Calculated properties

At the DFT-PBEsol level, V2Ga2O7 (010) [C2/m] (4.3 Å film) shows a magnetic moment of 0.17 μB/atom. According to DFT-HSE06, PtZr4Si [P4/mcc] has a density of states within about 0.4 eV of the Fermi level of 0.737 states/eV per atom. At the DSH level, a neutral vacancy on the Ge sublattice in Y2MgGeO6 [R-3] (40-atom cell) shows a net spin moment of the cell of 4 μB. According to DFT-HSE06, double perovskite TiZnLa2O6 (010) (5.6 Å film) has a computed band gap of 4.48 eV. In experiments on bulk TiZnLa2O6 (P21/c), the band gap is 3.9 eV (powder, diffuse reflectance). At the optB86b-vdW level, a neutral Na vacancy (site 1 of 3) in Na2MnSiSe4 [P-4] (32-atom cell) shows a net spin moment of the cell of 0.999 μB and a largest spin moment on one atom of 4.203 μB. According to HISS, a neutral vacancy on the Au sublattice (4-fold site) in SnZn4Au3Sr2 [P-4m2] (30-atom cell) has a density of states within about 0.4 eV of the Fermi level of 0.357 states/eV per atom. According to DFT-PBEsol, neutral Ga on the Ti site (14-fold site) in GaTi4C2 [Cmcm] (42-atom cell, from the pure elements) has a formation energy of 1.74 eV. At the DFT-r2SCAN level, ZnCd5O6 (010) [C2/m] (9.8 Å film) shows a work function of 4.78 eV.